[PBEsol] wurtzite AlSb (P6_3mc), biaxial ε_∥ = -1.5%, (0001) plane: directional harmonic mean hole mass ⟨1/m_h*⟩⁻¹ = 0.216 m0, energy difference ΔE with respect to the unstrained lattice = 5.100 meV per atom, average in-plane normal stress (+ tensile, − compressive) = -1.866 GPa; vs experiment: unstrained AlSb (F-43m): hole mass = 0.4 m_e (mean value)
[PBE] W2MoSi6 (C222), biaxial ε_∥ = +0.8%, (100) plane: cell parameter a = 4.598 Å, lattice parameter b = 8.068 Å, lattice parameter c = 6.690 Å, mass density = 8.459 g/cm³, nearest-neighbor distance averaged over all atoms = 2.589 Å, smallest first-neighbour distance of molybdenum = 2.597 Å
[PBE+D3(BJ)] rocksalt LaN (Fm-3m), +3% biaxial strain in (001), no Poisson relaxation: energy difference ΔE with respect to the unstrained lattice = 28.61 meV per atom, average in-plane normal stress (+ tensile, − compressive) = 7.736 GPa
[PBEsol] Co2PAs2Cl (P2_1), [001]–[010] shear strain: +3.6%: energy difference ΔE with respect to the unstrained lattice = 3.960 meV per atom, shear stress component = 2.389 GPa
[PBE] CdPt2 (Fd-3m): cell volume per atom = 18.1 Å3/atom
[PBE] YGa3N4 (Cmmm), constrained to the YSc3N4 lattice (remark: doubtful): density of states N(E) averaged over approximately E_F ± 0.2 eV = 0.107 states/eV per atom
[SevenNet-l3i5 (machine-learned potential)] C54-TiSi2: cell volume per atom = 14.2 Å3/atom; vs experiment: volume = 14.14 Å³/atom (diffraction)
[PBEsol] rutile (TiO2), +2% [001] uniaxial strain, lateral dimensions fixed: energy difference ΔE with respect to the unstrained lattice = 5.924 meV per atom, uniaxial stress (tension positive) = 9.360 GPa
[MACE-MPA-0 (machine-learned potential)] LuNi4Sn (F-43m), biaxial ε_∥ = -1%, (001) plane: cell volume per atom = 14.1 Å3/atom; vs experiment: unstrained LuNi4Sn (F-43m): volume = 14.18 Å³/atom (diffraction)
[PBE] ZrTiO4 (C2/m), -1.5% biaxial strain in (001), no Poisson relaxation: theoretical minimum vertical band gap = 2.960 eV; vs experiment: unstrained ZrTiO4 (alloy, Pbcn): band gap = 3.65 eV (diffuse reflectance at room temperature)
[PBEsol] Cs2CuNbSe4 (Fddd), +4.5% strain applied along the [001] axis: distance from Se to its farthest first-shell neighbor = 2.424 Å, avg. transverse strain ε_T = -0.891 %
[PBE+D3(BJ)] gamma-GaSe (R3m), +3% biaxial strain in the (0001) plane, other dimensions held: nearest-neighbor distance averaged over all atoms = 2.485 Å, smallest first-neighbour distance of gallium = 2.457 Å, distance from Ga to its farthest first-shell neighbor = 2.513 Å